[PBEsol] MgS (space group P42/mnm) (remark: without LO-TO splitting): ω_max(Γ) = 364 cm-1 [lab value: MgS (Fm-3m): highest zone-centre phonon = 240 cm⁻¹ (infrared spectroscopy)]